PBE+D3(BJ) run on Sc2Bi2As3I3 in C2/m finished: enthalpy of formation = -0.78 eV per atom
GFN1-xTB (tight binding) run on WTiS2Se2 in P3m1 (remark: doubtful: it relaxed to a cell whose proportions differ from the given one's by over 8%) finished: atomic volume = 17.7 Å3/atom
Stillinger-Weber (force field) run on wurtzite ZnS in P63mc, started as wurtzite finished: atomic volume = 19.7 Å3/atom; vs expt.: volume = 19.81 Å³/atom (diffraction)
PBE run on GeS, sheet (remark: doubtful: it relaxed to a cell whose proportions differ from the given one's by over 8%) finished: mean 2D Young's modulus = 21.78 N/m
HSE06 run on AlSbO4 in P3221 finished: calculated E_g^dir = 4.492 eV
PBE run on Te2MoO9 in P4/mmm, at 5 GPa finished: atomic volume = 13.6 Å3/atom
PBE run on AgCdInSb2 in Cmc21, +2% biaxial strain in the (001) plane finished: atomic volume = 26.8 Å3/atom
optB88-vdW run on W2S3Se in P-6m2, on the lattice of Zr2S3Se finished: average DOS within approximately ±0.4 eV of the Fermi level = 0.172 states/eV per atom
PBEsol+D3(BJ) run on InSbSe2Te in R3m, +2% biaxial strain in the (0001) plane finished: strain energy per atom = 4.733 meV per atom, mean biaxial stress (tension positive) = 1.509 GPa
BLYP run on wurtzite AlP, +2% uniaxial strain along [1-100] finished: lowest Γ-point phonon frequency excluding acoustic modes (imaginary reported as negative) = 112.7 cm^-1
HSE06@PBE run on α-Na2CO3 finished: calculated E_gap = 5.18 eV
r²SCAN run on Bi2RuAlO6 in R-3 (remark: doubtful: it includes the strain energy of another functional's geometry) finished: enthalpy of formation = -1.69 eV per atom
PBE+U run on cubic elpasolite Rb2KCrF6 finished: calculated lowest unoccupied minus highest occupied band energy on the Brillouin-zone sampling grid (can exceed the band gap, 0 if smaller than 0.1 eV) = 4.35 eV
PBE run on AuCuSn2 in Pmma, -1.5% uniaxial strain along [010] finished: maximum distance from Au to its first-shell neighbors = 2.958 Å, average strain perpendicular to the loading direction = 0.536 %
HSE06@PBE run on ZrSi2O6 in C222, on the lattice of GeSi2O6 finished: calculated E_g^dir = 6.480 eV
MACE-MPA-0 (machine-learned potential) run on AlScO3 in P3m1 finished: elastic stiffness constant C44 = 26.85 GPa, Voigt-Reuss-Hill Poisson ratio ν_VRH = 0.252, v_L (polycrystal) = 6.763 km/s, transverse elastic wave velocity in the polycrystal = 3.893 km/s, elastic-constant Debye temperature T_D = 567.4 K; vs expt.: AlScO3 (Pnma): longitudinal speed of sound = 9.25 km/s (polycrystal, bulk density 4.15 g/cm3); AlScO3 (perovskite, Pnma): transverse speed of sound = 5.72 km/s (isotropic aggregate value)
r²SCAN run on Ti8CN7 in Cmmm, +2% biaxial strain in the (001) plane finished: a = 6.130 Å, unit-cell parameter b = 12.27 Å, lattice constant c = 4.215 Å, theoretical density = 5.165 g cm⁻³, mean nearest-neighbor separation = 2.108 Å, shortest Ti–X distance (X in the first shell) = 2.107 Å
PBE+D3(BJ) run on CdI2-type MgBr2 in P-3m1 finished: atomic volume = 26.4 Å3/atom
PBEsol run on Sr2AlTaO6 in P4/mmm (remark: doubtful) finished: directional harmonic mean hole mass ⟨1/m_h*⟩⁻¹ = 1.219 m_e
PBEsol run on Ag3Cu3Sn2 in Pmm2, at 5 GPa finished: a = 4.430 Å, unit-cell parameter b = 5.707 Å, lattice constant c = 4.905 Å, theoretical density = 10.07 g cm⁻³, mean nearest-neighbor separation = 2.724 Å, shortest Ag–X distance (X in the first shell) = 2.727 Å
PBE+U run on Na8Fe5O10 in Cm finished: enthalpy of formation = -1.60 eV per atom
PET-OMat-S (machine-learned potential) run on Mg5ZnO6 in Cmmm, -0.5% biaxial strain in the (001) plane finished: strain energy per atom = 0.444 meV per atom, mean biaxial stress (tension positive) = -1.470 GPa
PET-MAD-S 1.6 (machine-learned potential) run on zinc-blende SiGe, +1.5% biaxial strain in the (001) plane finished: atomic volume = 21.8 Å3/atom
MACE-MPA-0 (machine-learned potential) run on VNb2TaO8 in P2/m, -1% uniaxial strain along [100] finished: strain energy per atom = 0.369 meV per atom, axial stress under uniaxial loading (tensile positive) = -0.952 GPa